1. In2TeSe, sheet: HSEsol calculated smallest direct gap 1.842 eV
2. InAlP2 [P3m1], -2% biaxial strain in the (11-20) plane: GW (G0W0@PBE) calculated smallest direct gap 2.248 eV [measured: In0.5Al0.5P (zincblende random alloy, F-43m): smallest direct gap = 2.6 eV (film, low-temperature optical absorption)]
3. AlGaNP [#160], under 10 GPa: PBE0 calculated smallest direct gap 0.937 eV
4. ScGaO3 [C2/m]: HSE06 calculated smallest direct gap 5.866 eV
5. BiSbI6, nanosheet: HSE06@PBE calculated smallest direct gap 3.114 eV
6. RbMg2AsSe [I-4m2], -1.5% biaxial strain in the (001) plane, other dimensions held: HSE06 calculated smallest direct gap 1.562 eV
7. CdZnO2 [R-3m], at 12 GPa: r²SCAN calculated smallest direct gap 0.836 eV
8. CuAu-ordered Ga2AsP [#115], ε_biax = +3% in the (001) plane, all other strains zero: PBEsol calculated smallest direct gap 0.443 eV [measured: GaP0.5As0.5 (alloy, F-43m): smallest direct gap = 2.04 eV (polycrystal, 1e+17 carriers per cm³, 300 K, electroreflectance)]
9. gallium aluminum phosphide Ga2AlP3 [#156]: GW (G0W0@PBE) calculated smallest direct gap 2.775 eV
10. barium hafnium tin oxide Ba3HfSn2O9 [#123], cell parameters taken from Ba3HfTi2O9: PBE calculated smallest direct gap 2.154 eV
11. Zn2RbBO3Br2 [#155]: PBEsol+D3 calculated smallest direct gap 3.845 eV [measured: optical gap = 5.79 eV (UV absorption edge)]
12. scandium lead tantalum oxide ScPb2TaO6 [#12]: mBJ calculated smallest direct gap 3.507 eV
13. gallium aluminum nitride GaAl3N4 [#215], -3% (001) biaxial strain: GW (G0W0@PBE) calculated smallest direct gap 4.655 eV [measured: Al0.75Ga0.25N (alloy, wurtzite, P63mc): band gap = 5.25 eV (film, 300 K, deep-UV photoluminescence)]
14. AlInGa4P4As2 [Cm], +1% biaxial strain in the (100) plane: PBE calculated smallest direct gap 1.095 eV
15. Al2AsBi [P-4m2], on the lattice of Al2AsSb: PBEsol calculated smallest direct gap 0.233 eV
16. PbSnGe3SiN8 [#6]: HSE06@PBE calculated smallest direct gap 1.761 eV